{"formula": "CrNi₂Ga₂", "sg": "Pm", "xc": "r2SCAN", "calculated VBM–CBM gap [eV]": 0.00}
{"formula": "SnGe₃Te₄", "sg": "R3m", "xc": "HSE06", "calculated VBM–CBM gap [eV]": 0.22}
{"formula": "trirutile magnesium antimonate", "xc": "HSE06", "calculated VBM–CBM gap [eV]": 3.20, "measured": "band gap 4.05 eV (powder, UV-vis diffuse reflectance)"}
{"formula": "Ge₂WO₇", "sg": "C2", "xc": "r2SCAN+rVV10", "calculated VBM–CBM gap [eV]": 3.46}
{"formula": "GaRhWO₆", "sg": "P4₂nm", "xc": "r2SCANh", "calculated VBM–CBM gap [eV]": 1.77}
{"formula": "Sc2NbO5", "sg": "P21/c", "xc": "r2SCAN", "calculated VBM–CBM gap [eV]": 0.52}
{"formula": "InB", "sg": "P3̄m1", "xc": "r2SCAN", "calculated VBM–CBM gap [eV]": 0.00}
{"formula": "Ni3Ga2Sb4", "sg": "I-42m", "xc": "r2SCAN+rVV10", "calculated VBM–CBM gap [eV]": 0.00}
{"formula": "Lu₃Mn₂Si₃", "sg": "Cmcm", "xc": "r2SCAN", "calculated VBM–CBM gap [eV]": 0.00}
{"formula": "Ca₄VO₅", "sg": "R3̄m", "xc": "HSE06", "calculated VBM–CBM gap [eV]": 2.62}
{"formula": "Ca₄SnO₅", "sg": "P2₁/m", "xc": "r2SCAN", "calculated VBM–CBM gap [eV]": 0.58}
{"formula": "vacancy-ordered double perovskite Cs2SnCl6", "sg": "Fm-3m", "xc": "HSE06", "calculated VBM–CBM gap [eV]": 4.03, "measured": "band gap 3.9 eV (vacancy-ordered double perovskite)"}
{"formula": "Mg₃VO₄", "sg": "P2/c", "xc": "HSE06", "calculated VBM–CBM gap [eV]": 3.14}
{"formula": "BaZn₃O₄", "sg": "Pnma", "xc": "r2SCAN", "calculated VBM–CBM gap [eV]": 1.62}
{"formula": "Mg₃HfO₅", "sg": "Pc", "xc": "r2SCAN", "calculated VBM–CBM gap [eV]": 4.91}
{"formula": "Ag₂ZnSnS₃", "sg": "Cc", "xc": "r2SCAN+rVV10", "calculated VBM–CBM gap [eV]": 1.04}
{"formula": "RaCN₂", "sg": "I4/mcm", "xc": "r2SCAN", "calculated VBM–CBM gap [eV]": 3.16}
{"formula": "phosphorus pentaselenide (P₂Se₅)", "sg": "P1̄", "case": "non-spin-polarized", "xc": "r2SCAN+rVV10", "calculated VBM–CBM gap [eV]": 1.34}
{"formula": "AuRuF7", "sg": "P21/m", "xc": "HSE06+D3", "calculated VBM–CBM gap [eV]": 2.12}
{"formula": "SrTi2H6", "sg": "P21/m", "xc": "r2SCAN", "calculated VBM–CBM gap [eV]": 0.00}
{"formula": "PdPb₂Se", "sg": "R3̄m", "xc": "HSE06", "calculated VBM–CBM gap [eV]": 0.00}
{"formula": "CsTe₃I", "sg": "P2/c", "xc": "r2SCAN", "calculated VBM–CBM gap [eV]": 1.75}
{"formula": "Ba₂SrTi₂S₆", "sg": "I4/mmm", "xc": "HSE06", "calculated VBM–CBM gap [eV]": 0.78}
{"formula": "ScPtAs", "sg": "F4̄3m", "xc": "r2SCAN+rVV10", "calculated VBM–CBM gap [eV]": 0.00}